Simulation summary

| compound | symmetry | case | functional | remark | calculated energy band gap [eV] | measured |
|---|---|---|---|---|---|---|
| V4Si3Ge | R3 | - | HSE06 | - | 0.00 | - |
| Hf2B | R-3m | - | HSE06 | - | 0.00 | - |
| wurtzite GaAs | P63mc | +1.5% biaxial strain in the (11-20) plane | PBEsol | doubtful: the gap is so narrow that the bands may be crossed or inverted | 0.11 | unstrained GaAs (phase not stated): band gap 1.42 eV (298 K, direct, high purity) |
| ZnCd2MgO4 | #25 | - | HSE06 | - | 1.92 | - |
| CIN | #160 | - | HSE06+D3 | - | 5.77 | - |
| Hf3S4Te2 | #12 | biaxial ε∥ = -2%, (100) plane | HSE06+D3(BJ) | - | 0.00 | - |
| gamma′-gallium selenide | - | - | LC-ωPBE | - | 6.14 | GaSe (phase not stated): band gap 2.05 eV (298 K) |
| Ga4Ti3HfSb4 | #107 | - | r²SCAN | - | 0.00 | - |
| Mo2BaK2O8 | #166 | +2% axial strain along [1-100] at fixed cross-section | r2SCAN0 | - | 7.06 | - |
| Hf2CS MAX phase | - | - | PBEsol | - | 0.00 | - |
| SnCaTe2 | #123 | - | HSE06 | - | 0.52 | - |
| germanium dioxide | #46 | - | LDA | - | 3.60 | GeO2 (rutile, P42/mnm): band gap 4.68 eV (10 K, optical absorption) |
| Na2SiSeO6 | #146 | using the Na2SiTeO6 cell parameters | M11-L | - | 2.84 | - |
| Na2RbH3 | #71 | uniaxially strained by +0.75% along [001] | r2SCAN0 | - | 5.03 | - |
| InScLa2N4 | #123 | using the Y2ScInN4 cell parameters | HSE06 | - | 0.00 | - |
| HgMg3S4 | #65 | - | HISS | - | 1.59 | - |
| epsilon-InAu3 | - | - | PBEsol | - | 0.00 | - |
| PtZrHfSe6 | #156 | biaxial ε∥ = +0.5%, (0001) plane | sX-LDA | doubtful: the gap is so narrow that the bands may be crossed or inverted | 0.10 | - |
| Ge3N4 | P31c | +2.4% uniaxial strain along [11-20] | PBEsol0 | - | 4.30 | - |
| WCrCl6 | #148 | - | r²SCAN | not the ground state; doubtful: the run may have ended in a false, metastable or unconverged electronic or spin state | 0.00 | - |
| AlMn3Cr2 | #123 | - | rSCAN | - | 0.00 | - |
| calcium oxide | - | uniaxially strained by +1.6% along [110] | PBEsol | - | 3.48 | unstrained CaO (Fm-3m): band gap 6.9 eV (direct, optical) |
| Sc4BiSb3Te4 | I4mm | on the lattice of Sc4BiSb3Se4 | HISS | - | 0.00 | - |
| YC6 | R-3m | - | HSEsol | - | 0.00 | - |
| germanium ditelluride | #43 | +3% biaxial strain parallel to (001), zero out-of-plane strain | TASK | - | 1.37 | GeTe2 (phase not stated): optical gap 0.81 eV (film, annealed at 160 °C, partly crystallised, Tauc plot) |
| Fe2CrCSn | #123 | uniaxially strained by -1.5% along [001] | PBEsol+DMFT | - | 0.00 | - |
| K2CaSn2S4 | C2/m | +3.6% biaxial strain in the (100) plane | WC | - | 0.98 | - |
| MoTa2Se4Te2 | #156 | - | MS1 | - | 0.00 | - |
| V2ZrB6 | #191 | using the NbV2B6 cell parameters | PBEsol | - | 0.00 | - |
| NiMn2Cr | #123 | +1.5% axial strain along [100] at fixed cross-section | LAK | - | 0.00 | - |
| AuRb3I2 | #139 | - | LDA | - | 2.89 | - |
| Al2In3As3Sb2 | #160 | biaxial ε∥ = +3%, (10-10) plane | HSE06 | - | 0.00 | - |